DFT results

With HSE03, we obtain for Ti$_3$C$_2$N (#71) a calculated bandgap of 0.0 eV.

With PBEsol0, we obtain for HgCuNaGeSSe$_3$ (#1) (keeping the NaCuHgSnSSe$_3$ lattice) a calculated bandgap of 1.5 eV.

With HSE, we obtain for ZnWNbTa (#139) a calculated bandgap of 0.0 eV.

With HISS, we obtain for α-zinc diphosphide (#96) (+3% equibiaxial strain in (001)) a calculated bandgap of 2.3 eV. Experiment gives unstrained ZnP2 (P41212) a band gap of 2.14 eV (300 K, indirect absorption edge).

Calculations on NiCaBa (#11) with GAM yield a calculated bandgap of 0.0 eV.

With optB88-vdW, we obtain for CdHg2MgS4 (Cm) a calculated bandgap of 0.6 eV.

Calculations on Ga2AlAsS3 (Cm) with LDA+SOC yield a calculated bandgap of 0.6 eV.

Calculations on SnAg$_2$Ba (#166) with WC yield a calculated bandgap of 0.0 eV.

With HSE, we obtain for L10 FeNi (#123) (-1.5% uniaxial deformation along [100]) a calculated bandgap of 0.0 eV.

Calculations on Ga$_2$InN$_3$ (#44) with HSE yield a calculated bandgap of 1.9 eV.

Calculations on Pd5Pb7 (I4mm) with optB88-vdW yield a calculated bandgap of 0.0 eV.

With r²SCAN, we obtain for GaIn$_5$P$_5$As (#25) (keeping the In$_5$GaP$_5$Sb lattice) a calculated bandgap of 0.7 eV.

Calculations on K3AgO2 (Ibam) with rev-vdW-DF2 yield a calculated bandgap of 1.8 eV.

With HSE, we obtain for ordered Ga$_{0.5}$Al$_{0.5}$N (#123) a calculated bandgap of 2.6 eV.

With r²SCAN, we obtain for IrN2 (P21/c) (+1.5% uniaxial strain along [100], other dimensions held) a calculated bandgap of 0.5 eV.

Calculations on Sn$_2$RuMn$_5$Sc$_4$ (#12) with HSE yield a calculated bandgap of 0.0 eV.

Calculations on La2AsSe (R-3m) with HSE yield a calculated bandgap of 0.0 eV.

Calculations on MoPt4 (I4/m) with WC yield a calculated bandgap of 0.0 eV.

Calculations on B$_4$P$_2$AsSb (#25) (5 GPa) with HSE yield a calculated bandgap of 1.3 eV.

With HSE, we obtain for CuAsN$_2$ (#122) (keeping the CuPN$_2$ lattice) a calculated bandgap of 2.5 eV.

With LDA, we obtain for Ga$_2$BaSiN$_4$ (#121) a calculated bandgap of 0.2 eV.

With r²SCAN, we obtain for CuNi$_2$Ta (#47) a calculated bandgap of 0.0 eV.

Calculations on ordered Cd$_{0.75}$Zn$_{0.25}$O (#65) with HSE yield a calculated bandgap of 0.9 eV. Measurements on Cd0.75Zn0.25O (alloy, Fm-3m) find an optical gap of 2.8 eV.

With HSE, we obtain for PtSr$_3$O$_4$ (#139) (keeping the Ba$_3$PtO$_4$ lattice) a calculated bandgap of 3.1 eV.

Calculations on TiNiSb (F-43m) with GGA-PBEsol yield a calculated bandgap of 0.0 eV.

With TM, we obtain for Al$_3$Mo$_4$ (#191) a calculated bandgap of 0.0 eV.

With M08-HX, we obtain for Ga$_4$CdP$_4$Se (#160) a calculated bandgap of 4.2 eV.

With HSE06+D3(BJ), we obtain for WPtMo2S8 (P-6m2) a calculated bandgap of 0.0 eV.

Calculations on Ga$_4$Pt$_3$La (#123) with HSE yield a calculated bandgap of 0.0 eV.

Calculations on CaMgSeS (Amm2) (-3.6% uniaxial strain along [010], other dimensions held) with HSE yield a calculated bandgap of 3.6 eV.

Calculations on LaFeMnSi2 (F222) with r²SCAN (remark: doubtful) yield a calculated bandgap of 0.0 eV.

With mBEEF, we obtain for AlZn$_2$Au$_4$ (#139) a calculated bandgap of 0.0 eV.